Computed values

crystal & symmetry & case & method & remark & computed band-gap energy [eV] & measured \\
\hline
V₁₀SrO₁₅ & Cmce & +1% [010] uniaxial strain & HSE06 & doubtful & 0.4 & - \\
Al₂NiCo₂Ru & P3m1 & P = 5 GPa & PBEsol & - & 0.0 & - \\
L12 InNi₃ & - & shear strain of +3.6% between the [110] and [001] directions & HISS & - & 0.0 & unstrained InNi3 (P63/mmc): band gap 0 eV (a metal, no gap) \\
inverse Heusler CoFe₂Si & - & under biaxial strain of +3% in the (001) plane & PBEsol & - & 0.0 & - \\
SnPb₄S₂Se₃ & R3̄m & under biaxial strain of +2% in the (0001) plane & HSE06 & - & 0.5 & - \\
Al₃Ir & P6₃/mmc & - & HSE06 & - & 0.0 & - \\
Sn₂S₃Se & P1̄ & - & TPSS & - & 1.2 & - \\
wurtzite ZnTe & - & under biaxial strain of +3% in the (112̄0) plane & PBEsol+D3 & - & 1.0 & ZnTe (P63mc): band gap 2.3 eV (nanostructure, micro-photoluminescence of single nanowires at room temperature) \\
CGa4F6O & R3m & at 1 GPa & DD-r2SCANH+SOC & - & 5.9 & - \\
MoMn₂N & R3m & under biaxial strain of -2% in the (112̄0) plane & HSE06 & - & 0.0 & - \\
Zn₂Ni₄ZrGe & P4/mmm & - & HSE06 & - & 0.0 & - \\
C16H11ClO & P1 & -0.5% biaxial strain in the (001) plane & PBEsol+D3 & - & 2.2 & - \\
NbHf₃O₈ & Cmmm & -1% [001] uniaxial strain & PBEsol & doubtful: a missing or small moment may come from starting with too little spin, or none & 0.0 & - \\
Cu₄LiPd₇ & Pmm2 & - & r2SCAN & - & 0.0 & - \\
Al₄Rh₃Pt & Im3̄m & - & HISS & - & 0.0 & - \\
Zn₄Pb₄Se₂Te₃S₃ & Pm & - & HSE06 & doubtful: the cells may differ in a second way, such as a distortion that only some of them made, so their differences needn't come from the stated change & 0.8 & - \\
Pb₂SeBr₂ & R3̄m & -1.2% [11̄00] uniaxial strain & rev-vdW-DF2 & - & 1.4 & - \\
AlGaTe2 & Cm & -3% biaxial strain in the (001) plane & DD-r2SCANH & - & 1.9 & - \\
MgCu₂Sr₂O₂Se₂ & I4/mmm & - & HSE06 & - & 2.6 & - \\
AgH₂OCl & Pmma & - & WC & - & 1.4 & - \\
Ag₂PbGeO₄ & I222 & - & SCAN0 & - & 2.8 & - \\
Co₃U & R3̄m & under biaxial strain of +4.5% in the (0001) plane & HSE06 & - & 0.0 & - \\
InPd₂Sr & Pmma & under biaxial strain of +1% in the (001) plane & vdW-DF-cx & - & 0.0 & - \\
Bi₂Ba₂O₇ & C2/m & under biaxial strain of -3.6% in the (010) plane, other dimensions fixed & GW (G₀W₀@r2SCAN) & - & 3.1 & - \\